Computed values

BaLaZn2Si2 (P-3m1) was studied in r²SCAN, where its calculated energy gap equals 0.0 eV. Ga4BAs5 (I-4m2, No. 119) (uniaxial [100] strain of +2%) was studied in revPBE0, where its calculated energy gap equals 1.7 eV. Within SOGGA, CdSiN2 (I-42d, No. 122) (biaxially strained by +2.4% in the (001) plane, cell otherwise fixed) is found to have a calculated energy gap of 1.6 eV. Al4InP4Sb (R3m, No. 160) was studied in HSE, where its calculated energy gap equals 1.0 eV. Within HSE, MoWTaAg (Pm, No. 6) is found to have a calculated energy gap of 0.0 eV. B2CTe (I-42d, No. 122) was studied in HSE, where its calculated energy gap equals 0.9 eV. Within GGA-PBEsol, Ag4TiTe4 (I-42m) is found to have a calculated energy gap of 1.0 eV. InScCO (P63mc, No. 186) was studied in HSE, where its calculated energy gap equals 1.7 eV. Within HSE06+D3, Cl (Cmce, No. 64) is found to have a calculated energy gap of 4.4 eV. GeSi3 (P3m1, No. 156) was studied in GFN1-xTB (tight binding), where its calculated energy gap equals 0.4 eV. Sn2CdPbSb4 (I-4, No. 82) was studied in HSE, where its calculated energy gap equals 0.0 eV. In2MgSe4 (I-42m, No. 121) was studied in HSE, where its calculated energy gap equals 2.0 eV. Within mTASK, BaIBr (Pnma, No. 62) is found to have a calculated energy gap of 5.8 eV. Experiment gives it an optical gap of 5.35 eV (exciton peak in VUV luminescence excitation spectrum). TiSi2C3 (P3m1, No. 156) (under 5 GPa pressure) was studied in GW (G₀W₀@PBEsol), where its calculated energy gap equals 1.7 eV. Within HSE, R-Nb2O5 (C2/m) (+3.6% shear strain between [010] and [001]) is found to have a calculated energy gap of 3.7 eV. Experimentally, unstrained Nb2O5 (amorphous) has a band gap of 3.4 eV. Pt2B (P63/mmc) (+0.75% biaxial strain in the (0001) plane) was studied in HSE, where its calculated energy gap equals 0.0 eV. Within HISS, Co2Zr2Ca (I4/mmm, No. 139) is found to have a calculated energy gap of 0.0 eV. Within TASK, MgCaS2O8 (R-3, No. 148) is found to have a calculated energy gap of 7.9 eV. LaCuOTe (P4/nmm) was studied in HSE, where its calculated energy gap equals 2.3 eV. Experiment gives it a band gap of 2.4 eV (indirect). Within rev-vdW-DF2, HgZnSeTe (P3m1, No. 156) (biaxially strained by +3% in the (001) plane, cell otherwise fixed) is found to have a calculated energy gap of 0.0 eV. Within HSE, Sr2MgN6C6O6 (R-3) is found to have a calculated energy gap of 5.8 eV. Within DFT-LDA, Ba4SbTe2I (I4/mmm, No. 139) is found to have a calculated energy gap of 0.7 eV. Within GGA-PBEsol, Na2MnGeS4 (I-4) is found to have a calculated energy gap of 1.0 eV. ZnO (P63mc, No. 186) was studied in HSE03, where its calculated energy gap equals 2.2 eV. Experiment gives ZnO (phase not stated) a band gap of 3.4 eV (bulk, experimental value). Ga3Al5As4Bi4 (R3m, No. 160) (at the lattice parameters of Ga3Al5As4Sb4) was studied in HSE, where its calculated energy gap equals 0.0 eV. SnMn4Mg (F-43m, No. 216) was studied in HSE, where its calculated energy gap equals 0.0 eV. RhPS (P213, No. 198) (at the lattice parameters of RhPSe) was studied in HSE, where its calculated energy gap equals 2.0 eV. Within HSE, MnHgCd2S4 (R3m, No. 160) (remark: not the ground state; doubtful) is found to have a calculated energy gap of 1.3 eV. Within AK13, PNO (P32, No. 145) is found to have a calculated energy gap of 6.3 eV. Ti2CSb (P63/mmc, No. 194) was studied in r²SCAN+SOC, where its calculated energy gap equals 0.0 eV. Within HSE, Ga2CuAgO4 (P-6m2, No. 187) is found to have a calculated energy gap of 1.7 eV. Cd4HgSeTe4 (I-4) (-2.4% uniaxial strain along [110]) was studied in HSE, where its calculated energy gap equals 1.1 eV.